DFT results

orthorhombic O4TiV [#65] (+2.4% biaxial strain parallel to (100)) was studied in PBEsol, where its cell length a equals 6.384 Å, its unit cell dimension b equals 6.658 Å, its cell length c equals 2.946 Å, its calculated density equals 4.318 g/cc, its mean nearest-neighbour distance equals 1.937 Å and its smallest first-neighbour distance of vanadium equals 1.929 Å.
tetragonal NiRu2 [#129] (-2% biaxial strain parallel to (100)) was studied in PET-MAD-S 1.6 (machine-learned potential), where its strain energy per atom equals 14.90 meV/atom and its ⟨σ_∥⟩ (tension positive) equals -9.670 GPa.
tetragonal ClFSn [#129] was studied in HSE06@PBE, where its computed smallest direct gap equals 3.895 eV.
monoclinic InLiO [#12] was studied in SevenNet-0 (machine-learned potential), where its bulk elastic modulus equals 52 GPa.
Within PBE+D3(BJ), Zn2SSe [R-3m] is found to have a V/N of 17.2 Å3/atom.
Within PBEsol, cubic F3NiRb [#221] is found to have a computed band gap of 1.11 eV.
orthorhombic CN4Nb3V2 [#38] was studied in r2SCAN, where its cell length a equals 2.791 Å, its unit cell dimension b equals 2.901 Å, its cell length c equals 24.93 Å, its calculated density equals 7.380 g/cc, its mean nearest-neighbour distance equals 2.158 Å and its smallest first-neighbour distance of niobium equals 2.179 Å.
Within SCAN, NiSi2 [Fm-3m] is found to have a V/N of 13.0 Å3/atom. Experimentally, it has a volume of 13.17 Å³/atom (diffraction).
Within LAK, hexagonal GeSn [#194] is found to have a V/N of 26.1 Å3/atom.
monoclinic Al2CuSn [#12] (at 0.5 GPa) was studied in PBEsol, where its computed band gap equals 0.00 eV.
tetragonal Ba2H3Hf2N3 [#115] was studied in LAK, where its computed band gap equals 1.90 eV.
Within PBE+D3(BJ), trigonal HfS4Zr [#164] (at 1 GPa) is found to have a V/N of 21.1 Å3/atom.